Computed values

formula, symmetry, system, functional, remark, result, measured
CdSnSiO5, C2/c, uniaxially strained by -0.8% along [001], r²SCAN, -, wavenumber of the lowest-lying optical phonon at the Brillouin zone centre (negative if imaginary) 17.57 cm^-1; mean high-frequency relative permittivity 3.485; long-wavelength index of refraction (isotropic average) 1.867, -
Ca3Cd2Cu2As4, P-3m1, "-2.25% biaxial strain in (11-20), no Poisson relaxation", HSE, -, calculated band-gap energy 0.82 eV, -
ordered Ga2Se0.5S1.5Te, Cm, -, LDA, doubtful, m_e* 0.33 m₀, -
GST-124 (GeSb2Te4), R3m, "(0001) biaxial strain, ε = +1%", rVV10, -, atomic volume 33.6 Å³ per atom, -
NiAuAg2, R3m, -, LDA, doubtful, magnetic moment 0.06 μ_B/atom, -
Ba4N2HI, R-3m, -, HSE, -, formation energy -0.83 eV per atom, -
Ti4GaSiN2, P-6m2, -, r²SCAN, -, ab-plane electron-phonon resistivity at 300 K 22.99 μΩ-cm; phonon-induced electrical resistivity in the c direction at 300 K 50.68 μΩ-cm; electron-phonon coupling parameter 0.409; mean free path l_e of conduction electrons at 300 K 5.076 nm, -
hexagonal tungsten silicide, P6222, uniaxially strained by +1.6% along [11-20], r²SCAN, -, c-axis length 6.576 Å; volumetric mass density 9.862 g/cm^3; nearest-neighbor distance averaged over all atoms 2.556 Å; smallest first-neighbour distance of silicon 2.546 Å; maximum first-shell Si–neighbour separation r_max 2.703 Å; average transverse strain -0.299 %, "unstrained WSi2 (CrSi2 type (C40), P6222): density 10.12 g/cm³ (X-ray density); unstrained WSi2 (hexagonal C40, P6222): a = 4.61, c = 6.415 Å"
Sb3Se2, R-3m, -, GAM, -, wavenumber of the lowest-lying optical phonon at the Brillouin zone centre (negative if imaginary) 12.02 cm^-1, -
ordered ZnSn0.5Si0.5As2, I-42m, -, PET-OMAD-S (machine-learned potential), -, atomic volume 23.1 Å³ per atom, -
ordered BeTe0.5S0.5, P2/m, -, mBEEF, doubtful: it includes the strain energy of another functional's geometry, alloy formation enthalpy from the R-3m parent compounds BeTe and BeS 42.70 meV per atom, -
Sc3WRu4, P4/mmm, -, HSE, -, atomic volume 15.8 Å³ per atom, -
PtTe5, Cmmm, P = 3 GPa, rVV10, -, atomic volume 29.1 Å³ per atom, -
BeGa2SiN4, I-42m, using the BeAl2SiN4 cell parameters, LDA, -, calculated band-gap energy 3.38 eV, -
Ga4PBi2Sb, R3m, -, PET-OMAD-S (machine-learned potential), -, "stiffness matrix element C44 19.79 GPa; Voigt-Reuss-Hill Poisson ratio ν_VRH 0.302; speed of sound (longitudinal, polycrystalline) 3.481 km/s; transverse elastic wave velocity in the polycrystal 1.855 km/s; Debye temperature Θ_D from the average sound velocity 203.8 K", -
wolframite-type magnesium wolframate, -, -, TM, -, atomic volume 11.0 Å³ per atom, volume 10.98 Å³/atom (diffraction)
Ba2TaMnO6, Fm-3m, -, r²SCAN+rVV10, not the ground state, atomic volume 13.2 Å³ per atom, -
β-strontium carbodiimide, -, P = 2 GPa, GGA-PBEsol, -, wavenumber of the lowest-lying optical phonon at the Brillouin zone centre (negative if imaginary) 218.9 cm^-1, -
MgYZn2Pb, I-4m2, -, r²SCAN, -, atomic volume 21.6 Å³ per atom, -
CsCuAlF6, C2, on the lattice of CsAgAlF6, HSE, -, calculated band-gap energy 4.74 eV, -
Hf2RhNiCu2Al2, P-4m2, -, PET-OMat-S (machine-learned potential), -, wavenumber of the lowest-lying optical phonon at the Brillouin zone centre (negative if imaginary) 48.22 cm^-1, -
Ni7Zn, Fm-3m, -, r²SCAN, -, magnetic moment 0.54 μ_B/atom, -
BaTiAs2O8, C2/m, -, LDA, doubtful: it includes the strain energy of another functional's geometry, formation energy -2.35 eV per atom, -
W2MoRu, Fm-3m, -, vdW-DF-C09, without LO-TO splitting, top zone-centre optical mode 223 cm^-1, -
CsK2Br3, P-3m1, -, N12, -, wavenumber of the lowest-lying optical phonon at the Brillouin zone centre (negative if imaginary) 39.76 cm^-1, -
CaLu2Ru, P4/mmm, -, LDA, doubtful, ⟨v_F⟩ 2.750 10⁵ m/s, -
CoAlGe, P4/nmm, +1% biaxial strain in the (110) plane, HSE, -, magnetic moment 0.26 μ_B/atom, -
BaNi2P2, I4/mmm, P = 4.5 GPa, PBEsol+DMFT, -, largest persistent d-electron local moment in the paramagnet 0.061 Bohr magnetons; maximum equal-time d-shell moment 1.006 Bohr magnetons; quasiparticle mass renormalization 1.171, -
ordered WS0.25Se1.75, P3m1, -, rVV10, -, volumetric mass density 8.671 g/cm^3; nearest-neighbor distance averaged over all atoms 2.568 Å; unit-cell parameter a 3.339 Å; c-axis length 26.18 Å; average of the 6 shortest interatomic distances from the W site 2.574 Å, -
SrAuBi, P63/mmc, -, optB88-vdW, -, wavenumber of the lowest-lying optical phonon at the Brillouin zone centre (negative if imaginary) -36.31 cm^-1, -
wurtzite cadmium(II) telluride, P63mc, "(11-20) biaxial strain, ε = +0.75%", GGA-PBEsol, doubtful, total (electronic + ionic) dielectric constant 11.8, "unstrained CdTe (zincblende, F-43m): static permittivity 10.2 (300 K)"
CaLa2Ir, R3m, at 6 GPa, GGA-PBEsol, -, DOS within ~0.2 eV of E_F 1.154 states/eV per atom; ⟨v_F⟩ 2.558 10⁵ m/s, -